cubic HfV2O7 (Pa-3): theory against experiment

Volume: calculated: r²SCAN+U 17.48 Å³/atom; PBEsol 17.43 Å³/atom; r²SCAN+U+rVV10 17.31 Å³/atom; HSE06 17.42 Å³/atom; PET-OMAD-S+D3(BJ) (machine-learned potential) 17.14 Å³/atom; r2SCAN 17.47 Å³/atom; PET-OMat-S (machine-learned potential) 18.1 Å³/atom | expt.: 16.77 Å³/atom (diffraction)
Lattice constant a: calculated: r2SCAN 8.873 Å; HSE06 8.865 Å; PBEsol 8.868 Å | expt.: 8.753 Å (diffraction)